According to optPBE-vdW, an iridium-for-zinc substitution (Ir_Zn) (site 5 of 8) in ZnS (space group #156) (1 of 24 replaced) has a theoretical widest DOS gap near the Fermi level E_F of 0.239 eV and a theoretical energy gap between occupied and unoccupied states of 0.239 eV. In experiments on undoped ZnS (phase not stated), the band gap is 3.6 eV (300 K).
At the hybrid DFT (HSE06) level, an antimony-for-phosphorus substitution (Sb_P) in wurtzite-derived Zn2PN3 (doped with 12.5% antimony) shows a theoretical widest DOS gap near the Fermi level E_F of 3.594 eV and a theoretical energy gap between occupied and unoccupied states of 3.594 eV. When undoped Zn2PN3 (Cmc21) is measured, the band gap is 3.7 eV (powder, diffuse reflectance).